Ba2BiSbO6 [R-3, No. 148] / vdW-DF / V/N 17 A^3/atom; vs experiment: volume 15.66 Å³/atom (diffraction)